First-principles data

Experimentally, GdCd4O(BO3)3 (Cm) has a volume of 12.04 Å³/atom (293 K, diffraction). GdCd$_4$O(BO$_3$)$_3$ (space group Cm) was studied in r2SCAN+D4, where its volume equals 12 Å3/atom.
In experiments on Pb2O3 (P21/c), the volume is 15.28 Å³/atom (diffraction). Pb$_2$O$_3$ (space group P2$_1$/c) was studied in B3LYP, where its volume equals 16 Å3/atom.
In experiments on LaIr2 (Fd-3m), the volume is 18.92 Å³/atom (diffraction). Within revPBE, LaIr2 (space group Fd-3m) is found to have a volume of 20 Å3/atom.
Cs$_2$PdSe$_8$ (space group I4$_1$/acd) was studied in revPBE, where its volume equals 41 Å3/atom.
rock-salt SrTe (space group Fm-3m) was studied in DFT-HSE06, where its volume equals 38 Å3/atom.
As measured, CaCO3 (R-3c) has a volume of 12.29 Å³/atom (298 K, diffraction). calcite CaCO3 (space group R-3c) was studied in PBE+D3, where its volume equals 12 Å3/atom.
Experimentally, CoSi2 (Fm-3m) has a volume of 12.87 Å³/atom (diffraction). fluorite-type CoSi$_2$ (space group Fm$\bar{3}$m) was studied in r2SCAN+D4, where its volume equals 12 Å3/atom.
Measurements on Rb2AgVS4 (Fddd) find a volume of 28.16 Å³/atom (diffraction). Rb$_2$AgVS$_4$ (space group Fddd) was studied in DFT-PBEsol, where its volume equals 27 Å3/atom.
Ni2TiIn (space group Fm-3m) was studied in MS2, where its volume equals 14 Å3/atom.
full-Heusler Ru$_2$VSi was studied in DFT-r2SCAN, where its volume equals 13 Å3/atom.
In experiments on CrF2 (P21/c), the volume is 12.96 Å³/atom (diffraction). CrF2 (space group P21/c) was studied in BLYP, where its volume equals 15 Å3/atom.
In the lab, TiRu (Pm-3m) shows a volume of 14.42 Å³/atom (diffraction). Within rev-vdW-DF2, CsCl-type TiRu is found to have a volume of 14 Å3/atom.
Within SCAN, α-Nb$_2$C (space group Pnma) is found to have a volume of 14 Å3/atom.
Within HSE06+D3, Pt$_2$Al$_3$ (space group P$\bar{3}$m1) is found to have a volume of 15 Å3/atom.
In the lab, TaC (Fm-3m) shows a volume of 11.04 Å³/atom (diffraction). Within revPBE+D3, cubic TaC is found to have a volume of 11 Å3/atom.
As measured, Rb4Ge(P2Se6)2 (Pca21) has a volume of 30.18 Å³/atom (293 K, diffraction). Rb$_4$Ge(P$_2$Se$_6$)$_2$ (space group Pca2$_1$) was studied in DFT-PBEsol, where its volume equals 30 Å3/atom.
Experimentally, BaRuO3 (R-3m) has a volume of 13.78 Å³/atom (diffraction). 9R-BaRuO$_3$ (space group R$\bar{3}$m) was studied in BLYP, where its volume equals 15 Å3/atom.
In the lab, Sn2P2Se6 (P21/c) shows a volume of 25.25 Å³/atom (diffraction). Within PBE0, Sn$_2$P$_2$Se$_6$ (space group P2$_1$/c) is found to have a volume of 27 Å3/atom.
In experiments on Rb3Nb2AsSe11 (Cc), the volume is 29.12 Å³/atom (diffraction). Rb$_3$Nb$_2$AsSe$_{11}$ (space group Cc) was studied in HSEsol, where its volume equals 29 Å3/atom.
Experiment gives Nb3Pb (Pm-3n) a volume of 18.30 Å³/atom (diffraction). Within PET-OMat (a learned potential that was trained on PBE), at its own relaxed structure and not DFT's, A15 Nb$_3$Pb (space group Pm$\bar{3}$n) is found to have a volume of 20 Å3/atom.
In experiments on PrB6 (Pm-3m), the volume is 10.00 Å³/atom (diffraction). PrB$_6$ (space group Pm$\bar{3}$m) was studied in optB88-vdW, where its volume equals 10 Å3/atom.
As measured, Li2Te (Fm-3m) has a volume of 22.93 Å³/atom (diffraction). antifluorite Li2Te (space group Fm-3m) was studied in RPBE, where its volume equals 24 Å3/atom.
Experimentally, Co2Al5 (P63/mmc) has a volume of 13.67 Å³/atom (diffraction). Co2Al5 (space group P63/mmc) was studied in DFT-HSE06, where its volume equals 13 Å3/atom.
When CuTe (Pmmn) is measured, the volume is 21.37 Å³/atom (diffraction). Within r2SCAN+rVV10, vulcanite CuTe (space group Pmmn) is found to have a volume of 23 Å3/atom.